First-principles data

Task: estimate the DFT-PBE result for As substituting for Te in PbSnSTe [R3m] (1 in 7) (remark: doubtful).
Answer: substitution energy 1.06 eV

Q: What does DFT-r2SCAN give for In2Ga2PSbAs2 [C2] (remark: doubtful: the gap is so narrow that the bands may be inverted)?
A: The hole mass (harmonic mean over directions) is 0.045 m_e.

Q: What does DFT-PBEsol give for the (100) surface of titanium platinum silicide (TiPtSi2) [Pmn2_1] (t_film = 6.0 Å)?
A: The work function is 4.62 eV.

Q: What does DFT-PBE give for a neutral Li interstitial in ZrTi3O8 [P1] (24-atom cell)?
A: The net spin moment of the cell is 1.001 μB and the largest spin moment on one atom is 0.273 μB.

Q: What does DFT (LDA) give for a sheet of PdTa2S3Se3 [Cm] (2 layers)?
A: The density of states within about 0.2 eV of the Fermi level is 0.147 states/eV per atom.

Task: estimate the SevenNet-0 (machine-learned potential) result for the (11-20) rhombohedral GeSe surface [R3m] (t_film = 9.8 Å).
Answer: surface energy 0.23 J/m²

Task: estimate the DFT-PBE result for the (0001) 2H-Au surface (t_film = 21.9 Å).
Answer: density of states within about 0.2 eV of the Fermi level 0.310 states/eV per atom

Task: estimate the DFT-PBE result for the (100) surface of D022-TiGa3 [I4/mmm] (3.7 Å film).
Answer: density of states within about 0.2 eV of the Fermi level 0.846 states/eV per atom

Q: What does DFT-PBEsol give for Ga2Te3 [R-3m]?
A: The lattice constant a is 4.055 Å, the lattice constant c is 26.91 Å, the density is 6.789 g/cm³, the mean distance to the nearest neighbour is 2.780 Å and the shortest distance between two atoms is 2.740 Å.
Experimentally, Ga2Te3 (cubic, F-43m) has a density of 5.57 g/cm³ (298 K).

Task: estimate the DFT-PBE result for the (110) surface of molybdenum nickel silicide (MoNiSi) [F-43m] (t_film = 5.9 Å).
Answer: density of states within about 0.2 eV of the Fermi level 0.820 states/eV per atom, spin polarisation near the Fermi level 42.41 % and largest spin moment on one atom 0.779 μB

Q: What does DFT-r2SCAN give for C54 TiSi2 [Fddd]?
A: The density of states within about 0.2 eV of the Fermi level is 0.346 states/eV per atom.

Q: What does PBE+D3(BJ) give for the (010) GeSnO4 surface [Cmmm] (t_film = 6.6 Å)?
A: The ionization potential is 7.50 eV.

Q: What does PBE+D3(BJ) give for a Nb_{Ta}^0 center (site 1 of 2) in tantalum niobium sulfide (Ta3NbS8) [C2/m] (24-atom supercell, elemental reference states)?
A: The defect formation energy is 0.02 eV.

Q: What does SevenNet-l3i5 (machine-learned potential) give for the (100) surface of Ru-Ir-Co compound Ru2IrCo [I4/mmm] (t_film = 5.6 Å)?
A: The surface energy is 2.97 J/m².

Q: What does DFT-PBE give for SiGeC2 [P4/mmm]?
A: The lattice constant a is 2.996 Å, the lattice constant c is 4.233 Å, the density is 5.450 g/cm³, the mean distance to the nearest neighbour is 2.117 Å and the shortest distance between two atoms is 2.117 Å.

Task: estimate the DFT-PBEsol result for the (11-20) surface of TiAl [P-6m2] (5.7 Å film).
Answer: work function 3.51 eV

Task: estimate the rev-vdW-DF2 result for a Mg_{Sb} center (site 2 of 2) in GeSb2Te4 [R3m] (1 of 8 replaced).
Answer: substitution energy -1.46 eV

Task: estimate the DFT-PBEsol result for perovskite BaZrS3 [Pnma].
Answer: volume 24.3 Å³ per atom

Q: What does mBJ give for KNO3 [R3m]?
A: The calculated widest gap near the Fermi level is 5.143 eV and the calculated gap between filled and empty levels is 5.143 eV.

Q: What does HSE06@PBE give for a 2D sheet of SnGeSb4Te8 [C2/m] (2 layers thick)?
A: The electron affinity is 4.07 eV.

Q: What does DFT-PBEsol give for the (11-20) surface of Pb-Sn compound PbSn [R-3m] (t_film = 6.8 Å)?
A: The mean distance to the nearest neighbour is 3.105 Å, the distance between the film's outermost nuclei is 4.737 Å and the shortest distance between two atoms is 3.008 Å.

Q: What does DFT-PBE give for the (010) surface of Sr2ZnWO6 [P21/c] (5.7 Å film)?
A: The electron affinity is 2.19 eV.

Q: What does PET-OMat-S (machine-learned potential) give for the (100) surface of cerium manganese germanide (CeMn2Ge2) [I4/mmm] (t_film = 7.9 Å)?
A: The surface energy is 1.53 J/m².

Task: estimate the DFT-PBE result for chalcopyrite CuGaS2 [I-42d].
Answer: volume 19.1 Å³ per atom
Experimentally, it has a volume of 18.72 Å³/atom (diffraction).

Task: estimate the DFT (LDA) result for the (11-20) surface of indium aluminum phosphide (InAlP2) [R3m] (t_film = 8.0 Å).
Answer: ionization potential 5.66 eV

Task: estimate the PBE+D3(BJ) result for the (11-20) surface of indium gallium antimonide (InGa4Sb5) [R3m] (t_film = 8.9 Å).
Answer: electron affinity 3.80 eV

Task: estimate the DFT-r2SCAN result for a film, in (10-10) orientation, of cadmium selenide (CdSe) (approx. thickness 11 Å, Te instead of the outermost Se).
Answer: ionization potential 5.21 eV

Q: What does HSEsol give for gallium aluminum phosphide (Ga2AlP3) [P3m1]?
A: The calculated widest gap near the Fermi level is 2.119 eV and the calculated gap between filled and empty levels is 2.119 eV.

Task: estimate the PET-OMat-S (machine-learned potential) result for the (010) surface of Nb-W compound NbW2 [Cmmm] (t_film = 4.5 Å).
Answer: surface energy 2.74 J/m²

Task: estimate the DFT-HSE06 result for the (110) rock-salt AgCl surface (t_film = 21.2 Å).
Answer: calculated band gap 2.41 eV
Experiment gives bulk AgCl (Fm-3m) a band gap of 3.0 eV.

Task: estimate the PBEsol+D3(BJ) result for a Ge_{In} center (site 3 of 3) in indium aluminum oxide (In3AlO6) [R3] (16.7% Ge-doped) (remark: doubtful).
Answer: net spin moment of the cell 0.092 μB and largest spin moment on one atom 0.034 μB

Task: estimate the DFT-r2SCAN result for the (001) surface of marcasite FeTe2 [Pnnm] (11.5 Å film) (remark: doubtful).
Answer: density of states within about 0.2 eV of the Fermi level 0.281 states/eV per atom